Relaxed structures from a DFT study of diamond (Fd-3m) with As on 1.56% of the C sites (2.8×10²¹ cm⁻³); periodic array of neutral dopants, at the undoped r2SCAN lattice

They can include metastable forms, forms that only their symmetry keeps from distorting, and reference structures, such as a clean host or a free molecule. Many lattices were held, and may come from another functional.

A doped cell (1 As and 63 C atoms), relaxed in r2SCAN on the undoped crystal's lattice:
64
Lattice="7.1195 0 0 0 7.1195 0 0 0 7.1195" pbc="T T T"
C 4.002 0.451 0.447
C 2.232 2.222 0.447
C 5.783 2.232 0.447
C 4.013 4.003 0.447
C 0.435 0.485 0.481
C 0.46 3.969 0.481
C 2.266 5.774 0.481
C 5.749 5.799 0.481
C 3.116 1.336 1.332
C 4.898 3.118 1.332
C 6.678 4.898 1.339
C 1.337 6.676 1.339
C 6.677 1.357 1.353
C 1.337 3.097 1.353
C 3.138 4.897 1.353
C 4.877 6.676 1.353
C 2.232 0.451 2.217
C 5.783 0.451 2.228
C 0.448 2.227 2.223
C 4.007 2.227 2.222
C 2.232 4.003 2.228
C 5.783 4.003 2.217
C 0.448 5.787 2.223
C 4.007 5.787 2.222
C 4.898 1.336 3.113
C 1.337 1.357 3.092
C 3.116 3.118 3.113
C 6.677 3.097 3.092
C 1.337 4.898 3.106
C 4.877 4.897 3.092
C 3.138 6.676 3.092
C 6.678 6.676 3.106
C 0.46 0.485 3.964
C 4.013 0.451 3.998
C 2.232 2.232 3.998
C 5.783 2.222 3.998
C 0.435 3.969 3.964
C 4.002 4.003 3.998
C 2.266 5.799 3.965
C 5.749 5.774 3.964
C 6.549 4.768 4.764
C 1.467 6.806 4.764
C 6.678 1.344 4.893
C 3.138 1.357 4.893
C 1.337 3.11 4.893
C 4.877 3.097 4.893
C 3.124 4.898 4.893
C 4.89 6.676 4.893
C 2.266 0.485 5.769
C 5.749 0.485 5.795
C 0.448 2.227 5.782
C 4.007 2.227 5.782
C 2.266 3.969 5.795
C 5.749 3.969 5.77
As 0.448 5.787 5.782
C 4.007 5.787 5.782
C 1.336 1.344 6.671
C 4.877 1.357 6.672
C 3.138 3.097 6.672
C 6.678 3.11 6.671
C 4.891 4.898 6.671
C 3.124 6.676 6.671
C 1.466 4.768 6.801
C 6.548 6.805 6.801
